Cs2NaMn(CN)6 (P21/c): calculated and measured properties

### Highest zone-center phonon (calculated without LO-TO splitting)
| source | value | notes |
|---|---|---|
| DFT-r2SCAN | 2179 cm⁻¹ | calculated |
| measured | 2122 cm⁻¹ | powder, infrared absorption |